1. Sn4SiGe5 (Imm2), +3% biaxial strain in the (001) plane: rev-vdW-DF2 density of states within about 0.2 eV of the Fermi level 0.109 states/eV per atom
2. orthorhombic ordered Hf0.5Zr0.5O2 (Pmmn), -0.8% [001] uniaxial strain: PBE longest distance from Zr to its first shell of neighbours 2.080 Å, mean transverse strain 0.079 %
3. Hf3ZrN2 (Amm2): PBEsol volume 15 Å³ per atom
4. monoclinic YTaO4 (yttrium orthotantalate) (P21), (001) biaxial strain, ε = +2.4%: PET-OMat-S+D3(BJ) (machine-learned potential) energy relative to the unstrained cell 14.60 meV/atom, mean in-plane stress, positive in tension 7.979 GPa
5. GeSiO4 (P63mc): r2SCAN volume 19 Å³ per atom
6. MoSeTe, 2D sheet: PBE (remark: doubtful) ionization potential 5.5 eV
7. AgCuPdSn (F-43m): PBEsol volume 16 Å³ per atom
8. tetragonal CoRuSi4 (I41/amd): MACE-MPA-0 (machine-learned potential) elastic constant C11 -1526 GPa, elastic constant C12 1889 GPa, elastic constant C13 162.0 GPa, elastic constant C33 195.0 GPa, elastic constant C44 29.34 GPa
9. In2AlAs3 (C2221): PET-OMAD-S+D3(BJ) (machine-learned potential) bulk modulus 62 GPa
10. tetragonal BiNb (I41md), (001) biaxial strain, ε = +1.6%: PET-MAD-S 1.6 (machine-learned potential) volume 23 Å³ per atom
11. rhombohedral AlBrCuN (R3m), at the lattice parameters of CuAlNCl: MS2 density of states within about 0.2 eV of the Fermi level 0.385 states/eV per atom, mean Fermi velocity 3.666 10⁵ m/s
12. Hf2Ni (I4/mcm): PET-OMat-S (machine-learned potential) volume 18 Å³ per atom [lab value: volume 17.95 Å³/atom (diffraction)]
13. Cd3HgSeTe3 (R3m): PBEsol0 calculated band gap 1.3 eV
14. trigonal GaN3Sc2 (P3m1): PBE calculated band gap 2.0 eV
15. VOBr (vanadium(III) oxide bromide), 2D sheet: HSE06 (remark: doubtful: this k-mesh is coarse for a metal) electron affinity 4.5 eV
16. tetragonal NbGe2 (niobium digermanide) (I4/mmm), starting model isostructural with MoSi2: PET-OMAD-S (machine-learned potential) volume 16 Å³ per atom
17. Ni4SiGe3 (Pmn21), +3% uniaxial strain along [001], other dimensions held: r2SCAN density of states within about 0.4 eV of the Fermi level 0.326 states/eV per atom, uniaxial stress, positive in tension 5.519 GPa
18. hexagonal InLuO3 (P63/mmc): SevenNet-0 (machine-learned potential) energy relative to the C2/m structure -25.34 meV/atom
19. Sn3SiC4 (P-43m), +1% biaxial strain in the (001) plane: GW (G₀W₀@PBEsol) calculated band gap 2.1 eV
20. MgZnTe2 (P3m1), +4.5% biaxial strain in the (11-20) plane: PBEsol energy relative to the unstrained cell 27.51 meV/atom, mean in-plane stress, positive in tension 3.173 GPa
21. trigonal MoN4Nb2Zr (P3m1): r2SCAN formation energy -1.1 eV per atom
22. monoclinic BGa2InN4 (Cm): LAK mean electron effective mass 0.23 electron masses
23. orthorhombic ordered HgS0.5Se0.5 (Amm2), at the lattice parameters of Pb2SSe: rVV10 (remark: doubtful) density of states within about 0.2 eV of the Fermi level 0.294 states/eV per atom
24. trigonal NTaW (P3m1): PBE density 16.17 g/cm³, mean distance to the nearest neighbour 2.151 Å, lattice constant a 3.059 Å, lattice constant c 4.801 Å, mean distance from the N site to its 6 nearest neighbours 2.159 Å